Calculated properties

At the DFT (PBEsol) level, In1 Lu1 O3 (space group R-3c) (remark: doubtful: it includes the strain energy of another functional's geometry) shows a formation energy per atom of -2.5 eV per atom.

At the DFT (PBEsol) level, C2 Hf2 N1 Zr1 (space group P-3m1) shows a formation energy per atom of -1.4 eV per atom.

At the DFT (LDA) level, GST-124 (GeSb2Te4) (space group I-4m2) shows a formation energy per atom of 0.0 eV per atom. In the lab, GeSb2Te4 (phase not stated) shows a formation enthalpy of -92 kJ/mol, or -0.136 eV/atom.

According to PBE+D3(BJ), ordered AlSe0.75S0.25 (space group P-6m2) has a formation energy per atom of -0.7 eV per atom.

According to SevenNet-l3i5 (machine-learned potential), Cd1 F1 Sb1 Sr1 (space group P4/nmm) has a formation energy per atom of -1.8 eV per atom.

At the DFT (PBEsol) level, VNbO4 (space group Cmmm) shows a formation energy per atom of -2.6 eV per atom.

At the PBE+D3(BJ) level, Nb1 S4 Se2 W2 (space group Cm) shows a formation energy per atom of -0.9 eV per atom.

According to revPBE, TaGeC2 (space group P3m1) (remark: doubtful: it includes the strain energy of another functional's geometry) has a formation energy per atom of 0.2 eV per atom.

At the RPBE level, ordered W0.75Mo0.25Se2 (space group P-6m2) (remark: doubtful: it includes the strain energy of another functional's geometry) shows a formation energy per atom of -0.5 eV per atom.

At the DFT (r2SCAN) level, gamma′-trinickel aluminide (space group Pm-3m) (remark: doubtful: it includes the strain energy of another functional's geometry) shows a formation energy per atom of -0.4 eV per atom. When it is measured, the formation enthalpy is -36.6 kcal/mol (L1_2).

According to SevenNet-l3i5 (machine-learned potential), a sheet of Ca1 O4 Sn3 (remark: doubtful: it relaxed to a cell whose proportions differ from the given one's by over 8%) has a formation energy per atom of -1.6 eV per atom.

At the PET-OMat-S+D3(BJ) (machine-learned potential) level, Al1 Ga4 In2 N7 (space group Imm2) shows a formation energy per atom of -0.5 eV per atom.

At the PET-MAD-S 1.6 (machine-learned potential) level, Mg1 Pb4 S1 Se4 (space group I4mm) shows a formation energy per atom of -0.8 eV per atom.

According to DFT (PBE), O6 Pb1 Sr2 Ti1 (space group P4/mmm) (remark: doubtful: it includes the strain energy of another functional's geometry) has a formation energy per atom of -2.3 eV per atom.

According to DFT (PBE), Be1 Ca3 F8 (space group Cmmm) has a formation energy per atom of -3.4 eV per atom.

According to SevenNet-l3i5 (machine-learned potential), Co1 Cr2 Tl1 (space group Fm-3m) has a formation energy per atom of 0.6 eV per atom.

According to LAK, Mo1 S3 Se1 W1 (space group Pm) (remark: doubtful: it includes the strain energy of another functional's geometry) has a formation energy per atom of -0.8 eV per atom.

At the PBE+U level, Ga2 In2 Ni2 O9 (space group Pbam) shows a formation energy per atom of -1.5 eV per atom.

At the LAK level, HfSnSi2O8 (space group Immm) shows a formation energy per atom of -2.7 eV per atom.

At the DFT (PBEsol) level, tetragonal potassium niobium oxide shows a formation energy per atom of -2.6 eV per atom. Experiment gives KNbO3 (orthorhombic perovskite, Amm2) a formation enthalpy of -1336 kJ/mol (powder, 298 K, oxide melt solution calorimetry with thermochemical cycle).

At the PBE+U level, gadolinium orthochromite (GdCrO3) (space group Pnma) shows a formation energy per atom of -3.2 eV per atom.

At the SCAN level, Cd1 Ge1 Li2 (space group P-6m2) shows a formation energy per atom of 0.1 eV per atom.

According to rSCAN, Ge1 O2 Zn1 (space group Cmc2_1) (remark: doubtful: it includes the strain energy of another functional's geometry) has a formation energy per atom of -1.3 eV per atom.

According to TPSS, ordered Sc0.5Al0.5N (space group C2/m) (remark: doubtful: it includes the strain energy of another functional's geometry) has a formation energy per atom of -1.5 eV per atom.

According to SCAN, C1 Ge15 (space group Amm2) (remark: doubtful: it includes the strain energy of another functional's geometry) has a formation energy per atom of 0.2 eV per atom.

According to DFT (r2SCAN), C2 Ca1 Cd1 O6 (space group R-3) has a formation energy per atom of -2.0 eV per atom.

According to PET-OMat-S (machine-learned potential), Cr1 N2 Ti1 (space group Fd-3m) has a formation energy per atom of -1.1 eV per atom.

According to DFT (PBE), Si2 Ti1 V1 (space group Cmmm) has a formation energy per atom of -0.4 eV per atom.

At the DFT (r2SCAN) level, Ni1 Pt1 (space group R-3m) (remark: doubtful: it includes the strain energy of another functional's geometry) shows a formation energy per atom of -0.1 eV per atom. In the lab, Ni1 Pt1 (P4/mmm) shows a formation enthalpy of -19 kJ/mol (298 K, calorimetry).

According to MACE-MPA-0 (machine-learned potential), Cr1 Mo2 N4 V1 (space group P-6m2) has a formation energy per atom of -0.6 eV per atom.

According to DFT (PBEsol), HfNiGe2Si2 (space group C2) has a formation energy per atom of -0.1 eV per atom.

At the PBE+D3(BJ) level, Ag1 Au1 F5 Li3 (space group Imm2) shows a formation energy per atom of -2.0 eV per atom.